Calculated properties

Co₂GaGe (space group Fm3̄m, cubic) / HSE06 hybrid DFT / total magnetic moment per atom: 0.46 Bohr magnetons per atom
FeIr₇ (space group Fm3̄m, cubic), at 10 GPa / DFT (PBEsol) (remark: not the ground state) / total magnetic moment per atom: 0.36 Bohr magnetons per atom
FeTaO₄ (space group I4̄m2, tetragonal) / PBEsol+U / total magnetic moment per atom: 0.00 Bohr magnetons per atom
MnGaSn (space group I4mm, tetragonal), ε_biax = +0.5% in the (001) plane / LAK / total magnetic moment per atom: 0.00 Bohr magnetons per atom
MnFe₂Si (space group Fm3̄m, cubic), uniaxial [001] strain of +1.5% / HSE06 hybrid DFT / total magnetic moment per atom: 2.17 Bohr magnetons per atom; vs lab value: unstrained MnFe2Si (Fm-3m): saturation moment per atom 0.65 μB (magnetization)
Sc₂MnAuC (space group P4/mmm, tetragonal) / AM05 (remark: not the ground state) / total magnetic moment per atom: 0.46 Bohr magnetons per atom
Cu₂CrScO₄ (space group C2/m, monoclinic) / mBEEF / total magnetic moment per atom: 0.00 Bohr magnetons per atom
Mn₃FeCo₂Ni₂ (space group C222, orthorhombic) / TASK / total magnetic moment per atom: 2.27 Bohr magnetons per atom
VPd3 (space group Pm-3m), +1.5% uniaxial strain along [111] / r2SCAN+SOC (remark: not the ground state; doubtful) / total magnetic moment per atom: 0.34 Bohr magnetons per atom
ZnNi₂V₂O₈ (space group Cmce, orthorhombic) / DD-r2SCANH / total magnetic moment per atom: 0.31 Bohr magnetons per atom
NiRe2O8 (space group P-3m1), +3% biaxial strain in the (0001) plane / HSE06 hybrid DFT / total magnetic moment per atom: 0.18 Bohr magnetons per atom
Fr₂MnI₂Cl₄ (space group I4/mmm, tetragonal), ε_biax = -1% in the (001) plane / DFT (PBEsol) / total magnetic moment per atom: 0.33 Bohr magnetons per atom
Sr₂MnO₃ (space group Immm, orthorhombic), [010] axis strained by +1%, remaining dimensions unchanged / r2SCAN meta-GGA / total magnetic moment per atom: 0.59 Bohr magnetons per atom
Ba₂IrPtO₆ (space group Fm3̄m, cubic) / TM (remark: not the ground state) / total magnetic moment per atom: 0.29 Bohr magnetons per atom
AuO₂F₆ (space group P1̄, triclinic), at 1 GPa / r2SCAN+D3(BJ)-ATM / total magnetic moment per atom: 0.11 Bohr magnetons per atom
AgMnInTe₃ (space group P1, triclinic), ε_biax = +3% in the (100) plane / r2SCAN+rVV10 / total magnetic moment per atom: 0.00 Bohr magnetons per atom
TiCoAl2 (space group P4/mmm) / rSCAN / total magnetic moment per atom: 0.41 Bohr magnetons per atom
Mn₂FeSn₃ (space group Cmmm, orthorhombic) / DFT-LDA / total magnetic moment per atom: 0.90 Bohr magnetons per atom
Ta₅Fe (space group P4/mmm, tetragonal), ε_biax = +1.2% in the (100) plane / DFT-LDA / total magnetic moment per atom: 0.06 Bohr magnetons per atom
RuPt₃Ni₂ (space group P3m1, trigonal), cell parameters taken from RuCo₃Ni₂ / r2SCAN meta-GGA / total magnetic moment per atom: 0.31 Bohr magnetons per atom
NbCo₂Zn (space group Fm3̄m, cubic), ε_biax = +1.2% in the (001) plane / HSE06 hybrid DFT / total magnetic moment per atom: 0.79 Bohr magnetons per atom
FeCoPt₂Ni₄ (space group C222, orthorhombic) / HISS / total magnetic moment per atom: 1.19 Bohr magnetons per atom
L12 TiCo₃ / rSCAN (remark: doubtful) / total magnetic moment per atom: 0.69 Bohr magnetons per atom
VS₂ (space group R3̄m, rhombohedral), ε_biax = +0.8% in the (0001) plane / r2SCAN+rVV10 / total magnetic moment per atom: 0.29 Bohr magnetons per atom
IrAsO₄ (space group I4₁md, tetragonal) / MS-B86bl / total magnetic moment per atom: 0.04 Bohr magnetons per atom
Fe₃Pt₃Sb₂As (space group P6̄, hexagonal) / DFT (PBEsol) / total magnetic moment per atom: 0.89 Bohr magnetons per atom
Mn₃PtAs (space group P4̄m2, tetragonal) / HSE06 hybrid DFT / total magnetic moment per atom: 0.00 Bohr magnetons per atom
NiPSe₃ (space group C2/m, monoclinic), ε_biax = +2.4% in the (001) plane / r2SCAN+rVV10 (remark: not the ground state) / total magnetic moment per atom: 0.40 Bohr magnetons per atom
GdSc3In2N6 (space group P3m1) / DFT (PBEsol) / total magnetic moment per atom: 0.58 Bohr magnetons per atom
FeGaPb (space group F4̄3m, cubic) / PBEsol+SOC (remark: not the ground state) / total magnetic moment per atom: 0.70 Bohr magnetons per atom
Co6CuRuAl4 (space group I4mm) / BEEF-vdW / total magnetic moment per atom: 0.63 Bohr magnetons per atom
VSe₂ (space group R3m, rhombohedral) / BEEF-vdW / total magnetic moment per atom: 0.33 Bohr magnetons per atom